Computed values

When tetragonal Be2SnSiP4 (I-4) is calculated with EV93, the electron effective mass is 0.35 m_e.

When hexagonal diamond Sn (P63/mmc) is calculated with GFN1-xTB (tight binding), the average volume per atom is 34.5 Å3/atom. In experiments on Sn (I41/amd), the volume is 27.06 Å³/atom (298 K, diffraction).

We ran PBE0 on orthorhombic Zn2ScNO2 (Cmc21) (using the Zn2GaNO2 cell parameters) and found that its calculated minimum direct band gap is 4.672 eV.

When rock-salt CaO (Fm-3m) (under uniaxial strain of +1.6% in the [110] direction, other dimensions fixed) is calculated with DFT (PBEsol) (remark: without LO-TO splitting), the maximum zone-center phonon frequency (no LO-TO splitting) is 279 cm^-1. Experiment gives unstrained CaO (Fm-3m) a highest zone-centre phonon of 311 cm⁻¹.

We ran AM05 on Sc2RuPd (P4/mmm) and found that its average electron speed at the Fermi level is 4.948 10⁵ m/s.

We ran hybrid DFT (HSE06) on orthorhombic GaAl2P3 (C222) and found that its calculated minimum direct band gap is 2.325 eV.

We ran r2SCAN+SOC on wolframite NiWO4 (+1.5% (010) biaxial strain) (remark: not the ground state) and found that its magnetic moment per atom is 0.33 μ_B/atom.

When trigonal BaAg2Se2 (P-3m1) (using the SrAg2Se2 cell parameters) is calculated with vdW-DF2, the lowest zone-center optical phonon frequency (negative if imaginary) is 41.83 cm^-1.